First-principles data

Mo4Nb2NiW in No. 123, (1,1) superlattice by PET-OMat-S (machine-learned potential) -> formation energy per atom 0.1 eV per atom
MoSSe, 2D slab by LDA (remark: doubtful) -> CBM depth below vacuum 3.9 eV
Sb2Se2Te, sheet, two layers, turned 180°, Se over Te by SevenNet-l3i5+D3(BJ) (machine-learned potential) -> interlayer binding energy E_b of the two sheets 0.213 J/m2
Ca3Pb in Pm-3m by AM05 (remark: doubtful: it includes the strain energy of another functional's geometry) -> formation energy per atom -0.4 eV per atom
AlGaB2P4 in P3m1, 1 + 1 superlattice by GGA-PBEsol (remark: doubtful: the gap is so narrow that the bands may be inverted) -> direction-averaged hole mass m_h (harmonic mean) 0.351 m_e
ordered GeS0.5Te0.5 in No. 26 by rVV10 -> formation energy per atom -0.2 eV per atom
Bi2Se2Te, 2D slab by LDA -> CBM depth below vacuum 5.0 eV
CdCl2, sheet by HSE06@PBE -> calculated band gap 5.3 eV
AsBiLi2Mg2 in No. 99, (1,1) superlattice by PET-OMat-S (machine-learned potential) -> volume 21 Å^3/atom
AlSb in F-43m by PBE+D3(BJ) -> electron effective mass 0.31 m_e [measured: electron mass 0.39 m_e (300 K)]
Co2CuNiPt2 in No. 31, (2,2) superlattice by GGA-PBEsol -> volume 12 Å^3/atom
AgTaO3 in R-3c by MACE-MPA-0 (machine-learned potential) -> formation energy per atom -2.2 eV per atom
Ga2InO6Sc in No. 187, (2,2) superlattice by r²SCAN -> electron effective mass 0.40 m_e
C2NbSb, 2D slab, two monolayers stacked with a 180° twist, antimony above antimony by PET-OMat-S+D3(BJ) (machine-learned potential) -> interlayer binding energy E_b of the two sheets 0.640 J/m2
As2CoMnP2 in No. 3, (2,2) superlattice by SevenNet-0 (machine-learned potential) (remark: doubtful: it relaxed to a cell whose proportions differ from the given one's by over 8%) -> K_0 136 GPa
Sn2Ge2SSe3 in Pm, 4 + 4 superlattice by LDA (remark: doubtful: it includes the strain energy of another functional's geometry) -> formation energy per atom -0.3 eV per atom
InSSeTa in No. 26, (2,2) superlattice by MACE-MPA-0 (machine-learned potential) -> formation energy per atom -0.8 eV per atom
PtSe2, sheet by LDA -> calculated band gap 1.4 eV
LuO3Y in No. 156, (3,3) superlattice by GGA-PBE -> volume 13 Å^3/atom
ordered Mg0.25Cd0.25Zn0.5O in No. 123, (1,1) superlattice by LDA -> K_0 182 GPa
S2Sn, 2D slab, bilayer, parallel stacking, S over S by LDA -> ionization potential 6.9 eV
MoWSSe3 in P3m1, 1 + 1 superlattice by LDA -> electron effective mass 0.50 m_e
Ta2CuAgS4 in P3m1, 1 + 1 superlattice by GGA-PBEsol -> electronic density of states near the Fermi level (within about 0.4 eV) 0.134 states/eV per atom
InS, 2D slab, 180°-twisted bilayer with S in the hollow position by PBE+D3(BJ) -> interlayer binding energy E_b of the two sheets 0.286 J/m2
rutile VO2 in P42/mnm by GGA-PBEsol -> formation energy per atom -2.4 eV per atom [measured: formation enthalpy -713 kJ/mol (tetragonal)]
ordered FeSe0.5Te0.5 in No. 187 by GGA-PBE -> magnetic moment 1.1 μ_B/atom
MoSeTe, 2D slab, double layer, interlayer rotation 180°, Se at the Mo top site by HSE06 -> calculated band gap 1.2 eV
MoSe4V in No. 187 by rev-vdW-DF2 -> volume 20 Å^3/atom
SnPbSi2Ge4 in P3m1, 2 + 2 superlattice by SCAN (remark: doubtful: it includes the strain energy of another functional's geometry) -> formation energy per atom 0.2 eV per atom
Zn4TeSeS2 in Pm, 2 + 2 superlattice by SevenNet-l3i5 (machine-learned potential) -> volume 23 Å^3/atom
CoNiTe4 in P-3m1, 1 + 1 superlattice by GGA-PBEsol -> calculated band gap 0.0 eV
δ-NbNi3 by PW91 -> formation energy per atom -0.3 eV per atom [measured: formation enthalpy -130 kJ/mol (give or take 0.049, by calorimetry)]